PdNiF6 (10-10) (R-3, no. 148), d_slab = 5.7 Å | GGA-PBEsol | largest local magnetic moment (spin contribution) 1.667 μB
Zr2Si (dizirconium silicide) (I4/mcm, no. 140), Pb_Si, 1 in every 8 substituted | vdW-DF3-opt2 | D(E) averaged from about 0.4 eV below to about 0.4 eV above E_F 0.626 states/eV per atom
Ba6ZrS8 (Fm-3m, no. 225), V_Ba^0, 30-atom cell, μ_i = μ_i(pure element) | AM05 (remark: doubtful: it includes the strain energy of another functional's geometry) | formation energy 6.8 eV
La2InBi5 (Cmmm, no. 65), Hg_In, 1 in every 4 substituted | HSE06 hybrid DFT | ΔE_sub 0.0 eV
BaBi2Al2O7 (R32), Sn substituting for Bi, 1 in 8 | HSE06 hybrid DFT | ΔE_sub 0.3 eV
Bi2Sb2Ga2Te9, 2D slab | HSE06 hybrid DFT | computed widest band gap in the vicinity of the Fermi level 1.261 eV | computed energy gap between occupied and unoccupied states 1.261 eV
Rb2CdSnCl6 (10-10) (R-3, no. 148), d_slab = 8.7 Å | r2SCAN meta-GGA | ionization potential (IP) 6.5 eV
Zr3In (P63/mmc), Cd substituting for In (site 2 of 2), 1 in 8 | SOGGA11 | D(E) averaged from about 0.4 eV below to about 0.4 eV above E_F 0.993 states/eV per atom
CuAgZnSiS4 (I-4) | GGA-PBEsol | atomic volume 19 Å3/atom
Cs4BeP2 (R-3m, no. 166), V_Cs^0 (11-fold site), 28-site supercell | LAK | total spin magnetic moment of the cell 1 μB | largest local magnetic moment (spin contribution) 0.064 μB
VMn2Co (Fm-3m), (110) surface, 4.0 Å film | DFT-LDA (remark: doubtful) | D(E) averaged from about 0.2 eV below to about 0.2 eV above E_F 1.280 states/eV per atom | DOS spin polarization near E_F -44.34 % | largest local magnetic moment (spin contribution) 2.821 μB
CsSnFBr2 (P-1), neutral Br interstitial, 30-atom cell, from the pure elements | HSE06 hybrid DFT | formation energy 0.8 eV
Ba3Sr3Ca (P63/m, no. 176) | PET-OMat-S (machine-learned potential) | B_0 10 GPa
V6MnIn (Pm-3), Cu substituting for Mn, 1 in 4 | HSE06 hybrid DFT | D(E) averaged from about 0.4 eV below to about 0.4 eV above E_F 0.679 states/eV per atom
CsNa2H2F (Immm), neutral F vacancy, 30-atom cell, from the pure elements | r2SCAN meta-GGA | formation energy 6.3 eV
AcZnAsO (101) (P4/nmm, no. 129), d_slab = 7.6 Å | HSE06 hybrid DFT | specific surface energy 0.8 J m⁻²
YPtAs (P63/mmc, no. 194), As_Pt^0, 36-atom cell, μ_i = μ_i(pure element) | PET-MAD-S 1.6 (machine-learned potential) | formation energy 2.2 eV
Mg2Y3Ag (110) (P4/mmm, no. 123), d_slab = 5.2 Å | HSE06 hybrid DFT (remark: doubtful: it includes the strain energy of another functional's geometry) | specific surface energy 1.0 J m⁻²
VSiO3 (001) (C2/c, no. 15), d_slab = 5.0 Å | HSE06 hybrid DFT (remark: not the ground state) | electron affinity 3.6 eV
Pt2PdNi3 (P3m1, no. 156) | GGA-PBEsol | unit-cell parameter a 2.665 Å | lattice parameter c 12.63 Å | mass per unit volume 14.38 g/cm3 | mean nearest-neighbor separation 2.532 Å | minimum atomic pair distance r_min 2.412 Å
L10 VPt (110), d_slab = 17.0 Å | HSE06 hybrid DFT (remark: doubtful: it includes the strain energy of another functional's geometry) | specific surface energy 3.0 J m⁻²
CoCrO4 (cobalt(II) chromate) (Cmcm, no. 63) | HSE06 hybrid DFT | atomic volume 12 Å3/atom [experiment: volume = 11.92 Å³/atom (diffraction)]
Sr2RuTlO6 (C2/m), La substituting for Sr, 1 in 6 | GGA-PBEsol (remark: not the ground state) | D(E) averaged from about 0.4 eV below to about 0.4 eV above E_F 0.229 states/eV per atom | DOS spin polarization near E_F -69.41 % | total spin magnetic moment of the cell 8 μB | largest local magnetic moment (spin contribution) 1.486 μB
Cs2Tl3Br5 (C2/m, no. 12), Zn_Tl (6-fold site), 1 in every 9 substituted | r2SCAN meta-GGA | total spin magnetic moment of the cell 1 μB | largest local magnetic moment (spin contribution) 0.139 μB
CaInBr3, (010) surface slab, approximately 14 Å thick, with Li on the outermost In sites | r2SCAN meta-GGA | electron affinity 2.7 eV
fergusonite yttrium niobate (C2/c, no. 15), C_O (4-fold site), 1 in every 16 substituted | WC | total spin magnetic moment of the cell 2 μB | largest local magnetic moment (spin contribution) 1.110 μB
stannite Cu2HgSnTe4, Zr_Hg, 1 in every 4 substituted | r2SCAN meta-GGA | unit-cell parameter a 6.288 Å | lattice parameter c 12.38 Å | doped-site bond distance d_avg, averaged over the 4 nearest neighbours 2.773 Å | relative variation of the volume per atom 1.050 %
BaGeOsO6 (11-20) (P312, no. 149), d_slab = 5.2 Å | r²SCAN+rVV10 | computed direct band gap 2.152 eV
Cd2OSe (110) (Cmc21, no. 36), d_slab = 10.8 Å | PET-OMat-S (machine-learned potential) (remark: doubtful: the cells may differ in a second way, such as a distortion that only some of them made, so their differences needn't come from the stated change) | specific surface energy 0.3 J m⁻²
ordered W0.6Mo0.4 (0001) (R-3m, no. 166), d_slab = 9.1 Å | r2SCAN meta-GGA | mean nearest-neighbor separation 2.566 Å | slab thickness between the outermost nuclei 7.613 Å | minimum atomic pair distance r_min 2.453 Å
Ti3CAsN (P-3m1, no. 164), O_N, 1 in every 8 substituted | HSE06 hybrid DFT (remark: doubtful: it includes the strain energy of another functional's geometry) | ΔE_sub -0.9 eV
HfCoNiSi3 (R3m, no. 160) | HSE06 hybrid DFT | D(E) averaged from about 0.4 eV below to about 0.4 eV above E_F 0.275 states/eV per atom